Computed values

| crystal | space group | system | method | remark | theoretical direct gap Eg,dir [eV] | expt. |
|---|---|---|---|---|---|---|
| hexagonal NaLiB₂C₂ | P6̄m2 | uniaxial ε_[0001] = +3%, ε⊥ = 0 | HSE06@PBE | - | 1.680 | - |
| monoclinic Sr₂FeCuO₄ (strontium iron copper oxide) | C2/m | - | r²SCAN | - | 1.319 | - |
| cubic Ag₃PO₄ | P4̄3m | - | r²SCAN | - | 1.500 | - |
| C9H8BrNO | P-1 | at 4 GPa | HSE06+D3(BJ) | - | 3.929 | - |
| rhombohedral PbCO₃ | R32 | - | HSE | - | 5.064 | PbCO3 (Pnma): band gap = 4.4 eV |
| rhombohedral RbIBr₂ | R3̄m | - | PBEsol+SOC | - | 1.857 | - |
| Pb2Li2STeF2 | P4mm | - | GLLB-SC | - | 2.512 | - |
| Cs2UO2Cl4 | C2/m | - | HSE | - | 4.232 | - |
| orthorhombic LaSO | Cmce | under +3.6% shear between [100] and [001] | GW (G0W0 from r2SCAN) | - | 3.858 | - |
| orthorhombic Sb₂S₂Se | Immm | - | r²SCAN | doubtful: the gap is so narrow that the bands may be crossed or inverted | 0.082 | Sb2S2Se (alloy, Pnma): band gap = 1.42 eV (film, optical transmission) |
| monoclinic AgHg₂GaSe₃S | Cm | - | evGW0@r2SCAN | - | 0.469 | - |
| cubic Cs₆TeSO₈F₂ | F4̄3m | +1.5% biaxial strain parallel to (111) | GGA-PBEsol | - | 2.307 | - |
| monoclinic BaAl₂ZrO₆ (barium aluminum zirconium oxide) | P2₁/c | - | HSE06@PBE | - | 5.770 | - |
| rhombohedral Mg₃S₂Se | R3m | - | r2SCAN0 | - | 4.870 | - |
| monoclinic Mg₂TiGeO₆ | C2/m | - | PBE0 | - | 4.857 | - |
| monoclinic Pb₃CdSeTe₃ | Cm | +3% biaxial strain parallel to (001) | HSE | - | 1.442 | - |
| cubic intermetallic ZrFeRhGa | F4̄3m | - | HSE | doubtful | 0.879 | - |
| monoclinic Ag₂SiS₃ | P2₁/c | - | HSE | - | 2.763 | - |
| tetragonal BeHg₄Se₅ (beryllium mercury selenide) | I4̄ | - | r2SCAN+D3(BJ) | doubtful: the gap is so narrow that the bands may be crossed or inverted | 0.108 | - |
| La2ScGaO6 | C2/m | on the lattice of La2ScAlO6 | PBEsol0 | - | 6.474 | - |
| half-Heusler TiPtGe | - | uniaxial ε_[110] = +1.5%, ε⊥ = 0 | DD-RSH-CAM | - | 2.339 | - |
| monoclinic C₄H₇BrINO₂ | Cc | - | ωB97X | - | 8.709 | - |
| rhombohedral YAgSeTe | R3̄m | at the lattice parameters of LaAgSeTe | HSE | - | 2.448 | - |
| rhombohedral KCN | R3m | at p = 20 GPa | GGA-PBEsol | - | 4.953 | - |